Simulation summary

* Pt4Tl2Bi3Br3, two-dimensional structure: HSE06@PBE theoretical smallest direct gap 1.993 eV
* YHfCoNi (Pmc2_1, orthorhombic): GGA-PBE density of states within about 0.2 eV of the Fermi level 0.772 states/eV per atom
* CaH2O2 (P-3m1), -1.5% biaxial strain in the (0001) plane: PBE+D3(BJ) static dielectric constant 10.6
* B2 RuAl (Pm-3m): r²SCAN density of states within about 0.2 eV of the Fermi level 0.760 states/eV per atom, mean Fermi velocity 5.822 10⁵ m/s
* NaGaSSe, sheet: GGA-PBE (remark: doubtful) work function 5.02 eV
* NbSi7C8 (P3m1, trigonal): WC density of states within about 0.4 eV of the Fermi level 0.129 states/eV per atom
* HfSeTe, two-dimensional structure: GGA-PBE (remark: doubtful: the k-mesh, or the interpolation on it, may be too coarse) lowest optical phonon at the zone centre (negative if imaginary) -83.11 cm⁻¹
* Mg3Lu (Pm-3m, cubic): PBE+U bulk modulus 41 GPa
* Na8IrPtO8 (P4/m, tetragonal): vdW-DF2 (remark: doubtful: a missing or small moment may come from starting with too little spin, or none) density of states within about 0.4 eV of the Fermi level 0.745 states/eV per atom
* Si2GeSn (Pmm2, orthorhombic), under +3% shear between [100] and [001]: PET-MAD-S 1.6 (machine-learned potential) energy relative to the unstrained cell 3.407 meV/atom, shear stress 1.480 GPa
* MoCoAl10 (R-3, rhombohedral), -1% axial strain in the [1-100] direction: EAM (force field) volume 16.3 Å³ per atom
* ZnNi2O4 (Imma, orthorhombic), -0.75% axial strain in the [100] direction: MACE-MPA-0 (machine-learned potential) volume 10.3 Å³ per atom
* PtPdSe4 (P2_1/c, monoclinic): rev-vdW-DF2 volume 22.3 Å³ per atom
* MoCo3 (P-6m2, hexagonal): GGA-PBEsol volume 11.8 Å³ per atom [measured: MoCo3 (P63/mmc): volume = 11.69 Å³/atom (diffraction)]
* PC2N (P2221): GGA-PBEsol density 3.811 g/cm³, mean distance to the nearest neighbour 1.624 Å, lattice constant a 3.757 Å, lattice constant b 4.611 Å, lattice constant c 3.472 Å, mean distance from the P site to its 4 nearest neighbours 1.941 Å
* BN (boron nitride) (P-6m2, hexagonal), -3% axial strain in the [11-20] direction: rev-vdW-DF2 lowest optical phonon at the zone centre (negative if imaginary) 40.32 cm⁻¹
* BaCdSb2 (I4/mmm): GGA-PBEsol volume 30.7 Å³ per atom
* PbSn (R-3m, rhombohedral), +3% equibiaxial strain in (10-10), other strain components zero: GGA-PBE (remark: without LO-TO splitting) highest zone-center phonon frequency 56 cm⁻¹
* MoTe2, sheet: PET-MAD-S 1.6 (machine-learned potential) mean in-plane Young's modulus of the sheet 86.03 N/m
* Fe2Co3PdNi2 (Pmm2, orthorhombic), under +1.2% shear between [001] and [010]: GGA-PBE density of states within about 0.2 eV of the Fermi level 0.779 states/eV per atom, spin polarisation near the Fermi level -59.20 %, largest spin moment on one atom 2.839 μB, energy relative to the unstrained cell 0.681 meV/atom, shear stress 1.552 GPa
* LaScO3 (lanthanum scandate) (C2/m, monoclinic): MACE-MPA-0 (machine-learned potential) volume 16.6 Å³ per atom [measured: LaScO3 (Pnma): volume = 13.31 Å³/atom (diffraction)]
* InAlPSb (R3m): GGA-PBE formation energy -0.15 eV per atom
* VCoSi (F-43m, cubic), +2% axial strain in the [001] direction: AM05 volume 13.0 Å³ per atom [measured: unstrained VCoSi (Pnma): volume = 12.23 Å³/atom (293 K, diffraction)]
* Fe2CoNi (R3m, rhombohedral): GGA-PBE lattice constant a 2.514 Å, lattice constant c 24.97 Å, density 8.359 g/cm³, mean distance to the nearest neighbour 2.509 Å